1. Rb$_{3}$KBr$_{4}$ (space group #221): PET-OMAD-S (machine-learned potential) transverse sound velocity v$_{t}$ of the polycrystalline aggregate 1.480 km/s, Debye temperature (elastic) 144.9 K
2. TiSiCN (space group P4/mmm): PBEsol atomic volume 9.2 Å³ per atom
3. SbAl (space group #59): r2SCAN (remark: doubtful: it relaxed to a cell whose proportions differ from the given one's by over 8%) atomic volume 25.8 Å³ per atom [observed: SbAl (F-43m): volume 28.86 Å³/atom (diffraction)]
4. CSi$_{3}$ (space group #115): GFN1-xTB (tight binding) atomic volume 16.0 Å³ per atom
5. TiAg$_{2}$Al (space group #99): EAM (force field) bulk modulus K 87 GPa
6. CsRbO$_{6}$Br$_{2}$ (space group #160): WC electron band mass 0.74 m₀
7. Zn2SSe (space group P3m1), +0.8% biaxial strain in the (0001) plane: PBEsol transverse sound velocity v$_{t}$ of the polycrystalline aggregate 2.520 km/s, Debye temperature (elastic) 304.3 K
8. cubic NbC, +2.4% uniaxial strain along [110], other dimensions held: PBEsol DOS within ~0.2 eV of E$_{F}$ 0.374 states/eV per atom, average v$_{F}$ 7.923 10⁵ m/s, intraband plasma frequency ω$_{p}$ (isotropic average) 7.459 eV, bulk resistivity × MFP, directional mean 7.161 10⁻¹⁶ Ω m², elastic strain energy 11.44 meV/atom, uniaxial stress (+ tensile, − compressive) 13.39 GPa
9. fcc Pt: PBEsol unit-cell parameter a 3.916 Å, density 21.57 g cm⁻³, ⟨d$_{NN}$⟩ 2.769 Å, Pt–neighbour distance averaged over the 12 closest atoms 2.769 Å [observed: a = 3.923 Å (fcc, 298 K, X-ray diffraction), density 21.4 g/cm³ (cubic)]
10. wurtzite MgTe: PBEsol harmonic average of the effective mass of holes over crystal directions 0.444 m₀
11. half-Heusler TiPtSn (space group F-43m): LDA calculated band-gap energy 0.81 eV
12. wurtzite ZnO (space group #186), +1% biaxial strain in the (0001) plane, other dimensions held: LDA calculated smallest direct gap 0.777 eV [observed: unstrained ZnO (P63mc): band gap 3.35 eV (300 K)]